Computed values

| formula | symmetry | case | theory | remark | result | experiment |
|---|---|---|---|---|---|---|
| orthorhombic V3WSi2 (vanadium tungsten silicide) | Fmm2, no. 42 | - | PET-OMAD-S (machine-learned potential) | - | Hill-averaged shear modulus GH 116.0 GPa; VRH-averaged elastic modulus E 292.9 GPa; νH 0.263; vL (polycrystal) 6.629 km s⁻¹; transverse acoustic velocity vT in polycrystalline form 3.759 km s⁻¹; θD^el 525.9 K | - |
| HfZrTi2As2 | I4mm | at 10 GPa | TPSS | - | DOS near EF (about ±0.2 eV) 0.473 states/eV per atom | - |
| trigonal LiTiTe2 (lithium titanium telluride) | P-3m1, no. 164 | using the LiScTe2 cell parameters | GAM | - | DOS near EF (about ±0.2 eV) 0.697 states/eV per atom; mean Fermi speed 0.977 10⁵ m/s; spin polarisation in the vicinity of the Fermi level 99.89 %; maximum local spin moment 1.053 μ_B | - |
| trigonal Ba2SrZr3O9 (barium strontium zirconium oxide) | P3m1, no. 156 | - | OFR2 | doubtful | me* 0.50 mₑ | - |
| hexagonal Cs2Be2PAs | P-6m2, no. 187 | - | PET-OMat-S (machine-learned potential) | - | average volume per atom 25.7 Å³/atom | - |
| tetragonal rutile tin dioxide | - | -4.5% [110] uniaxial strain, lateral dimensions fixed | r²SCAN | - | mean nearest-neighbor separation 2.011 Å; minimum first-shell coordination distance d_min of Sn 1.975 Å; maximum first-shell Sn–neighbour separation r_max 2.074 Å | - |
| cubic magnesium peroxide | - | under uniaxial strain of +3% in the [001] direction | DD-r2SCANH | - | calculated Eg^dir 8.960 eV | MgO2 (Pa-3): optical gap = 4.41 eV (nanostructure, UV-Vis absorption) |
| cubic La4NiPt3Bi4 intermetallic | P-43m, no. 215 | - | MACE-MPA-0 (machine-learned potential) | - | Hill-averaged shear modulus GH 33.97 GPa; VRH-averaged elastic modulus E 89.57 GPa; frequency of the highest optical mode at Γ in the computed cell 128.8 cm^-1; mixing enthalpy with respect to F-43m LaNiBi and F-43m LaPtBi 4.922 meV per atom; νH 0.318; vL (polycrystal) 3.516 km s⁻¹ | - |
| Sr3GeO5 | P-43m | - | PBEsol | - | average volume per atom 16.3 Å³/atom | - |
| hexagonal Hf3AuAl3Si2 (hafnium gold aluminum silicide) | P-62m, no. 189 | - | HISS | - | DOS near EF (about ±0.2 eV) 0.375 states/eV per atom | - |
| orthorhombic Mg3HgS4 (magnesium mercury sulfide) | Cmmm, no. 65 | - | PET-OMat-S (machine-learned potential) | - | lowest q = 0 optical phonon frequency ν_opt (minus sign if imaginary) 59.25 cm^-1 | - |
| hexagonal RbBrF2 | P6_3/mmc, no. 194 | (0001)-plane biaxial strain: +1% | SevenNet-0 (machine-learned potential) | - | lowest q = 0 optical phonon frequency ν_opt (minus sign if imaginary) 15.23 cm^-1 | - |
| monoclinic Ca2CrSbO6 | C2/m, no. 12 | - | PET-OMat-S (machine-learned potential) | - | compression modulus 154 GPa | - |
| MoIr2CuAl4 | P4mm | - | r2SCAN+D3(BJ) | - | DOS near EF (about ±0.2 eV) 0.359 states/eV per atom; spin polarisation in the vicinity of the Fermi level 30.03 %; maximum local spin moment 0.741 μ_B | - |
| open-framework silicon (Si24) | - | under uniaxial strain of -0.8% in the [010] direction | LDA | - | lowest q = 0 optical phonon frequency ν_opt (minus sign if imaginary) 53.61 cm^-1 | - |
| tetragonal W2IrCo intermetallic | I4/mmm, no. 139 | - | vdW-DF-cx | without LO-TO splitting | ω_max(Γ) 233 cm^-1 | - |
| rhombohedral MgTiN2 (magnesium titanium nitride) | R-3m, no. 166 | +3% biaxial strain in (0001), no Poisson relaxation | MGGAC | - | calculated Eg^dir 1.923 eV | - |
| rhombohedral niobium ditelluride | R3m, no. 160 | - | HSE06 | - | DOS near EF (about ±0.2 eV) 0.766 states/eV per atom; mean Fermi speed 3.213 10⁵ m/s | - |
| Ta4TiC2N3 | P3m1 | - | PBEsol | - | transverse acoustic velocity vT in polycrystalline form 3.770 km s⁻¹; θD^el 565.7 K | - |
| Bi2Te3 | I41md | - | PBEsol | - | density ρ 7.378 g cm⁻³; mean nearest-neighbor separation 2.981 Å; unit cell dimension a 7.420 Å; c 13.09 Å; average distance from the Bi site to its 4 nearest neighbors 3.054 Å | Bi2Te3 (tellurobismuthite, R-3m): density = 7.74 g/cm³ |
| tetragonal Cs2Ba2BiSb (cesium barium bismuth antimonide) | P-4m2, no. 115 | - | PBE0 | - | lowest q = 0 optical phonon frequency ν_opt (minus sign if imaginary) 19.28 cm^-1 | - |
| rhombohedral Cd3Zn4Se7 (cadmium zinc selenide) | R3m, no. 160 | - | r²SCAN | - | directionally averaged hole effective mass (harmonic mean) 0.350 mₑ | - |
| MnP-type nickel monosilicide | Pnma, no. 62 | (001)-plane biaxial strain: +4.5% | HSE06 | - | DOS near EF (about ±0.2 eV) 0.187 states/eV per atom; strain-induced change in total energy 41.10 meV per atom; half-trace of the in-plane stress tensor (compression negative) 10.14 GPa | - |
| rock-salt magnesium oxide | - | +1.6% [110] uniaxial strain, lateral dimensions fixed | PBEsol | - | strain-induced change in total energy 2.424 meV per atom; uniaxial normal stress (compression negative) 5.100 GPa | - |